r2SCAN run on 33R-SiC [R3m] finished: mean atomic volume = 10.3 Å³/atom; vs observed: SiC (P3m1): volume 10.35 Å³/atom (diffraction)
PBEsol+DMFT run on tetragonal MgPt4PdSb [P4/mmm], +1.5% biaxial strain parallel to (001), zero out-of-plane strain finished: largest screened d-shell local moment in the paramagnetic phase = 0.015 μB, highest instantaneous on-site magnetic moment of the d electrons = 0.661 μB, mass enhancement m*/m = 1.005
WC run on Fe7TlN2 [P4/mmm] finished: mean atomic volume = 10.8 Å³/atom
HSE06 run on monoclinic BaSeCl [C2/m] finished: effective mass of electrons = 0.98 mₑ
MACE-MPA-0 (machine-learned potential) run on tetragonal MnFe2PdNi2 [P4mm] finished: modulus of rigidity (Hill average) = 60.04 GPa, E_VRH = 157.3 GPa, elastic tensor component C11 = 214.8 GPa, elastic tensor component C12 = 47.74 GPa, elastic tensor component C13 = 141.7 GPa, elastic tensor component C33 = 219.0 GPa
HSE12 run on hexagonal AuCuFe2O4 [P-6m2], (0001) biaxial strain, ε = +2.4% finished: calculated VBM–CBM gap = 1.59 eV
HSE06 run on rhombohedral caesium hexafluorobromate [R-3m], uniaxial [0001] strain of -1.5% finished: mean transverse normal strain = 0.446 %
SevenNet-l3i5 (machine-learned potential) run on rhombohedral TaNbMo12 [R-3], (0001) biaxial strain, ε = +1.5% finished: strain energy per atom = 4.306 meV/atom, direction-averaged in-plane stress σip (positive for tension) = 2.755 GPa